| compound | space group | experiment | method | result |
|---|---|---|---|---|
| 1T-HfSe$_2$ | P$\bar{3}$m1, No. 164 | smallest direct gap = 2.02 eV (1T, reflectivity) | HSE | calculated minimum vertical band gap 2.249 eV |
| TiIrAs | P$\bar{6}$2m, No. 189 | - | PBEsol+DMFT | calculated VBM–CBM gap 0.00 eV |